Simulation summary

With PET-OMat-S (machine-learned potential), we obtain for trigonal Al₂Zr₄CN [P-3m1, no. 164] a VRH shear modulus G of 82.48 GPa, a VRH Young's modulus of 202.3 GPa, a c11 of 232.1 GPa, a c12 of 75.21 GPa, a c13 of 67.07 GPa and a c33 of 227.0 GPa.

Calculations on monoclinic NiIrGeSi [Pm, no. 6] ((001) in-plane biaxial strain of -1.5%) with rev-vdW-DF2 yield an atomic volume of 13.9 Å3/atom.

Calculations on tetragonal lithium orthothiophosphate (Li₃PS₄) [I-42m, no. 121] (P = 5 GPa) with PET-OMAD-S (machine-learned potential) yield an atomic volume of 17.1 Å3/atom.

Calculations on tetragonal PbAg₂GeS₄ [I-4, no. 82] with HSE06@PBE yield a theoretical band gap of 1.67 eV. In experiments on PbAg2GeS4 (orthorhombic, Ama2), the band gap is 1.68 eV.

With revPBE, we obtain for SiNb2N3 [P-3m1] (-3.6% biaxial strain in the (0001) plane) a density of states within about 0.4 eV of the Fermi energy of 0.292 states/eV per atom.

Calculations on D019 SnV₃ with PBEsol yield an atomic volume of 15.0 Å3/atom. As measured, it has a volume of 15.99 Å³/atom (diffraction).

Calculations on TiMoN2 [P-3m1] (+0.5% biaxial strain in the (0001) plane) with AM05 yield a theoretical band gap of 0.00 eV.

With PBEsol, we obtain for GaAlNP [P3m1] a cell parameter a of 3.500 Å, a unit-cell parameter c of 5.818 Å, a mass density of 3.811 g/cm^3 and an average nearest-neighbor distance ⟨dNN⟩ of 2.035 Å.

With PBEsol, we obtain for tetragonal Zr₂TiHfO₈ [I-42m, no. 121] ((100) in-plane biaxial strain of +3%) (remark: doubtful) an electron effective mass of 2.89 m₀.

With B3LYP, we obtain for trigonal HfSi₇C₈ [P3m1, no. 156] (at the lattice parameters of GeSi₇C₈) a theoretical band gap of 2.44 eV.

Calculations on monoclinic Si₅GeN₈ [Pm, no. 6] (ε_[100] = +1.5%, uniaxial) with PET-MAD-S 1.6 (machine-learned potential) yield an atomic volume of 10.8 Å3/atom.

With PBE, we obtain for trigonal Si₆CGe₅ [P3m1, no. 156] (+1.6% equibiaxial strain in (0001), other strain components zero) an average nearest-neighbor distance ⟨dNN⟩ of 2.319 Å, a smallest first-neighbour distance of silicon of 1.909 Å and a largest Si–ligand distance in the first coordination shell of 2.438 Å.